According to r2SCAN, RbCd4P2As in P4/mmm has a mean atomic volume of 26 Å³ per atom.

According to PET-MAD-S 1.6 (machine-learned potential), hexagonal Zn3Ag in P-6m2 has a mean atomic volume of 15 Å³ per atom.

At the HSE06 level, hexagonal cesium magnesium trichloride shows a mean atomic volume of 29 Å³ per atom.

At the HSE06 level, orthorhombic CrMo2Si in Ama2 shows a mean atomic volume of 13 Å³ per atom.

According to PBEsol, MgCd2Sn2Te5 in I-4m2 has a mean atomic volume of 38 Å³ per atom.

At the PBEsol level, orthorhombic Ta4C3Si in Pmm2 shows a mean atomic volume of 13 Å³ per atom.

According to r2SCAN, L12 TiCo3 ((001) in-plane biaxial strain of +1.5%) (remark: doubtful) has a mean atomic volume of 12 Å³ per atom. Experimentally, unstrained TiCo3 (Pm-3m) has a volume of 11.38 Å³/atom (diffraction).

At the PET-MAD-S 1.6 (machine-learned potential) level, rhombohedral Pb3GeS3Se in R3m shows a mean atomic volume of 26 Å³ per atom.

At the PET-MAD-S 1.6 (machine-learned potential) level, V5Mo in P4/mmm shows a mean atomic volume of 14 Å³ per atom.

At the SevenNet-0 (machine-learned potential) level, tetragonal Fe2Co3Mn in P4mm shows a mean atomic volume of 11 Å³ per atom.

At the AM05 level, MgZr4InC2 in P-6m2 shows a mean atomic volume of 18 Å³ per atom.

At the HSEsol level, orthorhombic TaPt2 in Immm (at 12 GPa) shows a mean atomic volume of 15 Å³ per atom. In the lab, TaPt2 (Cmcm) at ambient pressure shows a volume of 15.90 Å³/atom (diffraction).

According to HSE06, cubic HfRuCoAl in F-43m has a mean atomic volume of 14 Å³ per atom.

According to SevenNet-l3i5 (machine-learned potential), Sr2GeSe4 in P21/m has a mean atomic volume of 29 Å³ per atom. In experiments on Sr2GeSe4 (Ama2), the volume is 28.70 Å³/atom (diffraction).

At the PBEsol level, tetragonal HfZr2Cu in P4/mmm shows a mean atomic volume of 19 Å³ per atom.

At the PET-OMat-S (machine-learned potential) level, tetragonal Ga4As3Sb in I-42m shows a mean atomic volume of 25 Å³ per atom.

According to r2SCAN, NbV7Ru4 in Cm has a mean atomic volume of 14 Å³ per atom.

According to r2SCAN, In4GaP2Sb3 in R3m (+1.6% biaxial strain in the (0001) plane) has a mean atomic volume of 31 Å³ per atom.

According to vdW-DF2, MgZn5S2Te4 in P3m1 has a mean atomic volume of 29 Å³ per atom.

At the rev-vdW-DF2 level, rhombohedral Au2Pd2SnSb in R3m shows a mean atomic volume of 21 Å³ per atom.

According to PET-OMat-S (machine-learned potential), CaZn2P2 in P-3m1 has a mean atomic volume of 19 Å³ per atom. Measurements on it find a volume of 19.31 Å³/atom (diffraction).

According to rVV10, Sb2Se2S in C2/m has a mean atomic volume of 27 Å³ per atom.

At the r2SCAN-L level, tetragonal ReAlPb in P4/nmm shows a mean atomic volume of 20 Å³ per atom.

At the PBEsol level, orthorhombic La2PdIrIn4 in Amm2 shows a mean atomic volume of 23 Å³ per atom.